## SrMgAgSn2 [I-4m2]
WC results
electronic DOS in a window of about ±0.2 eV centered on the Fermi energy: 0.219 states/eV per atom

## HgZnSe2 [Cm], at 2 GPa
r2SCAN meta-GGA results
lowest Γ-point phonon frequency excluding acoustic modes (imaginary reported as negative): 15.05 1/cm

## CrCoPt2 [P4/mmm]
HISS results
remark: doubtful: the cell isn't fully relaxed
lowest Γ-point phonon frequency excluding acoustic modes (imaginary reported as negative): 121.9 1/cm

## GaAl₂N₃ [P3m1, trigonal], at 1.5 GPa
HSE06 hybrid DFT results
calculated Eg: 4.28 eV
measured: GaAl2N3 (alloy, P63mc): band gap = 4.87 eV (film, optical transmittance and reflectance)

## ZrMoS4 [Pm]
DFT-LDA results
electronic DOS in a window of about ±0.2 eV centered on the Fermi energy: 0.591 states/eV per atom

## CsK4F5 [C2/m]
DFT (PBEsol) results
highest zone-center phonon frequency of the computed cell: 257.1 1/cm

## CsCdSb [P6₃/mmc, hexagonal]
PET-OMAD-S+D3(BJ) (machine-learned potential) results
c44: 13.29 GPa
ν_VRH: 0.230
polycrystalline longitudinal sound velocity: 2.977 km/s
vt (polycrystal): 1.763 km/s
Debye temperature (elastic): 174.9 K

## PdZn₂ [P-3m1, trigonal]
RPA@r2SCAN results
heat of formation: -0.29 eV/atom

## beta-Ga2O3 [C2/m], -3% biaxial strain in the (001) plane
r2SCAN meta-GGA results
mean atomic volume: 10.2 Å³ per atom
measured: unstrained Ga2O3 (C2/m): volume = 10.44 Å³/atom (273 K, diffraction)

## ordered RbGaSe₀.₅Te₁.₅ [C2, monoclinic]
SevenNet-l3i5 (machine-learned potential) results
mean atomic volume: 37.6 Å³ per atom

## Ruddlesden-Popper Ba₂SnO₄ [I4/mmm, tetragonal], +4.5% uniaxial strain along [100]
DFT (PBEsol) results
mean atomic volume: 16.6 Å³ per atom
measured: unstrained Ba2SnO4 (I4/mmm): volume = 16.17 Å³/atom (diffraction)

## MgYRh4 [F-43m]
r2SCAN+rVV10 results
electronic DOS in a window of about ±0.2 eV centered on the Fermi energy: 0.736 states/eV per atom

## BaSnS₃ [C2/m, monoclinic]
SevenNet-l3i5 (machine-learned potential) results
lowest Γ-point phonon frequency excluding acoustic modes (imaginary reported as negative): 30.68 1/cm

## ordered SrSe₀.₅Te₀.₅ [P4/mmm, tetragonal]
LAK results
mean atomic volume: 35.5 Å³ per atom

## ordered In₃Se₁.₅S₀.₅ [Pm, monoclinic]
PET-OMAD-S (machine-learned potential) results
mean atomic volume: 25.2 Å³ per atom

## Zr₂NbVW₂ [C2/m, monoclinic]
r2SCAN+SOC results
remark: doubtful: it includes the strain energy of another functional's geometry
mixing enthalpy with respect to Imma ZrNbW and Imma ZrVW: 6.752 meV per atom

## IrRh₄Al₅ [P4/m, tetragonal]
HSE06 hybrid DFT results
remark: doubtful: it includes the strain energy of another functional's geometry
heat of formation: -1.32 eV/atom

## RbLiZn₃O₄ [Cm, monoclinic]
SevenNet-l3i5+D3(BJ) (machine-learned potential) results
mean atomic volume: 12.9 Å³ per atom

## PbSnTe2 [R3m]
HSE06 hybrid DFT results
calculated direct gap Eg,dir: 1.374 eV

## HfTi₂SiC₄ [P3m1, trigonal]
r2SCAN meta-GGA results
mean atomic volume: 13.0 Å³ per atom

## TiAl₂ [P6₂22, hexagonal]
rSCAN results
calculated Eg: 0.00 eV

## ordered In₀.₅Al₀.₅P₀.₇₅As₀.₂₅ [R3m, rhombohedral], -1% uniaxial strain along [0001]
SCAN results
calculated direct gap Eg,dir: 1.465 eV

## AgC₂N₃ [Pnma, orthorhombic]
r2SCAN+rVV10+SOC results
mean atomic volume: 13.7 Å³ per atom
measured: volume = 14.53 Å³/atom (diffraction)

## V2GaC [P63/mmc], +2.4% uniaxial strain along [11-20]
PET-OMat-S (machine-learned potential) results
ΔE vs. the undeformed cell: 5.283 meV per atom
longitudinal stress in uniaxial tension (+) or compression (−): 5.709 GPa

## scheelite-type SrMoO4 [I41/a], +3% biaxial strain in the (100) plane
r2SCAN meta-GGA results
cell length c: 12.34 Å
ρ: 4.540 g/cm^3
mean nearest-neighbour distance: 1.915 Å
shortest Mo–X distance (X in the first shell): 1.773 Å
longest Mo bond length in the first coordination shell: 1.779 Å
strain perpendicular to the (100) plane: -2.716 %
measured: unstrained SrMoO4 (scheelite type, I41/a): a = 5.38, c = 11.97 Å; unstrained SrMoO4 (scheelite, I41/a): density = 4.662 g/cm³

## Mg₆Tl₂N [Fm-3m, cubic]
rev-vdW-DF2 results
mean atomic volume: 19.4 Å³ per atom

## V₄SnTe₈ [F-43m, cubic]
DFT-LDA results
remark: doubtful: it includes the strain energy of another functional's geometry
heat of formation: -0.26 eV/atom

## CoWF₆ [R-3, rhombohedral], on the lattice of MnWF6
DFT (PBEsol) results
net magnetization: 0.12 μ_B/atom

## IrPt [P4/nmm, tetragonal]
RPA@PBEsol results
remark: doubtful: it includes the strain energy of another functional's geometry
heat of formation: 0.03 eV/atom

## Ga4SeS3 [Cm]
r2SCAN+D3(BJ) results
mean atomic volume: 22.4 Å³ per atom

## SbNS₂Cl₆ [Immm, orthorhombic], at 1.5 GPa
rVV10 results
mean atomic volume: 23.7 Å³ per atom
measured: SbNS2Cl6 (Immm) at ambient pressure: volume = 26.22 Å³/atom (diffraction)

## Ba₂AuO₂Br [R-3m, rhombohedral]
DFT (PBEsol) results
conduction-band effective mass: 0.63 mₑ